Calculated properties

r²SCAN predicts that rock-salt AlAs has a V/N of 18 Å³/atom. Experiment gives AlAs (F-43m) a volume of 22.67 Å³/atom (diffraction).
PET-OMat-S (machine-learned potential) predicts that MgCd3SeTe3 (space group Amm2) has a bulk modulus of 36 GPa.
PET-MAD-S 1.6 (machine-learned potential) gives CdMgSSe (space group Pmm2) a lattice thermal conductivity at room temperature, averaged over x, y and z of 9.577 W/(m K) and an average κ_L at room temperature (isotopically pure) of 9.976 W/(m K).
r²SCAN+SOC predicts that Ta5NbRu2 (space group I4/mmm) has an electronic DOS in a window of about ±0.4 eV centered on the Fermi energy of 0.519 states/eV per atom and a ΔH_mix relative to Ta3Ru (P4/mmm) and Nb3Ru (P4/mmm) of -8.353 meV per atom.
B3LYP predicts that GdTeF (space group P4/nmm) has a total magnetic moment per atom of 2.3 μB/atom.
PET-MAD-S 1.6 (machine-learned potential) gives Ta2W4Mo (space group R-3m) an E_form of -0.1 eV per atom.
r²SCAN predicts that Cs2PbSe2O8 (space group R-3m) (keeping the Rb2PbSe2O8 lattice) (remark: without LO-TO splitting) has a highest optical phonon frequency at Γ of 929 cm-1.
r²SCAN+rVV10 predicts that NbSnSSe3 (space group P3m1) has an electronic DOS in a window of about ±0.2 eV centered on the Fermi energy of 0.620 states/eV per atom.